* YCrO3 [No. 161]: r²SCAN+U site magnetic moment (max.) 2.37 μB, Js 0.00 T, energetic preference for ferromagnetism over the lowest-lying alternative ordering -31 meV per magnetic atom [experiment: YCrO3 (orthorhombic perovskite, Pnma): ordered moment 2.45 μB (for Cr, 12 K, neutron powder diffraction)]
* Ni2WO6 [No. 2]: r²SCAN+U (remark: the magnetic order is undecided) site magnetic moment (max.) 1.70 μB, Js 0.12 T, magnitude of the spin polarisation of the Fermi-level density of states 100 %, energetic preference for ferromagnetism over the lowest-lying alternative ordering 0.0 meV per magnetic atom
* Lu2Co15Ru2 [No. 194]: DFT-r2SCAN site magnetic moment (max.) 1.95 μB, Js 1.37 T, magnitude of the spin polarisation of the Fermi-level density of states 60 %, energetic preference for ferromagnetism over the lowest-lying alternative ordering 166 meV per magnetic atom
* Cu4O [C2/c]: DFT-r2SCAN site magnetic moment (max.) 0.57 μB, Js 0.00 T, magnitude of the spin polarisation of the Fermi-level density of states 0.00 %, energetic preference for ferromagnetism over the lowest-lying alternative ordering -45 meV per magnetic atom
* SrFe8In4V2O24 [No. 164]: r²SCAN+U site magnetic moment (max.) 3.86 μB, Js 0.00 T, energetic preference for ferromagnetism over the lowest-lying alternative ordering -186 meV per magnetic atom
* AlMoO3 [P21/m]: r²SCAN+U site magnetic moment (max.) 1.72 μB, Js 0.00 T, energetic preference for ferromagnetism over the lowest-lying alternative ordering -78 meV per magnetic atom
* FeTa2Te6 [C2/m]: r²SCAN+rVV10 site magnetic moment (max.) 2.46 μB, Js 0.09 T, magnitude of the spin polarisation of the Fermi-level density of states 7 %, energetic preference for ferromagnetism over the lowest-lying alternative ordering 4 meV per magnetic atom
* Ti9Fe2Ru18B8 [No. 127]: DFT-r2SCAN site magnetic moment (max.) 3.14 μB, Js 0.00 T, magnitude of the spin polarisation of the Fermi-level density of states 0.00 % [experiment: Ti9Fe2Ru18B8 (phase not stated): saturation moment per atom 0.0324 μB (5 K, at 7 T)]